Calculations on YInSc2B2N6 (Cm) with DFT (PBEsol) yield a mean atomic volume of 11 Å3/atom.
With DFT (PBEsol), we obtain for AlGaTe₃ (Cc, #9) a mean atomic volume of 31 Å3/atom.
With DFT (PBEsol), we obtain for SrCaMgPAs (Cmc21) a mean atomic volume of 25 Å3/atom.
With optB88-vdW, we obtain for silver tetraiodomercurate(II) (P-42m, #111) a mean atomic volume of 39 Å3/atom. When Ag2HgI4 (P-42m) is measured, the volume is 36.41 Å³/atom (diffraction).
With HISS, we obtain for TiTaCd₂ (P4/mmm, #123) a mean atomic volume of 19 Å3/atom.
Calculations on Pd2Si (P-62m) with HSE06 hybrid DFT yield a mean atomic volume of 14 Å3/atom. In the lab, it shows a volume of 13.94 Å³/atom (diffraction).
Calculations on TeSbI (P3m1) with PET-MAD-S 1.6+D3(BJ) (machine-learned potential) yield a mean atomic volume of 36 Å3/atom. In the lab, TeSbI (C2/m) shows a volume of 34.63 Å³/atom (diffraction).
Calculations on Be₄S₃O (P-43m, #215) with AM05 yield a mean atomic volume of 12 Å3/atom.
With SCAN, we obtain for LaTiAs (P4/nmm, #129) a mean atomic volume of 23 Å3/atom.
With r2SCAN meta-GGA, we obtain for hafnium dioxide (P4₂/nmc, #137) a mean atomic volume of 11 Å3/atom. Experiment gives HfO2 (P21/c) a volume of 11.53 Å³/atom (diffraction).
Calculations on Al3BN2P2 (P-4m2) with DFT (PBEsol) yield a mean atomic volume of 13 Å3/atom.
With DFT (PBEsol), we obtain for WMoSn (I4/mmm, #139) a mean atomic volume of 18 Å3/atom.
With TPSS, we obtain for BC8 silicon (at 4.5 GPa) a mean atomic volume of 17 Å3/atom. Experimentally, Si (Ia-3) at ambient pressure has a volume of 18.26 Å³/atom (diffraction).
Calculations on RuAl5 (I4/mcm) with SevenNet-l3i5 (machine-learned potential) yield a mean atomic volume of 17 Å3/atom.
Calculations on Lu2Si2Se7 (C2/m) with DFT (PBEsol) yield a mean atomic volume of 27 Å3/atom.
With PET-OMat-S (machine-learned potential), we obtain for Sc₄Fe₃RuIn₄ (Imm2, #44) a mean atomic volume of 18 Å3/atom.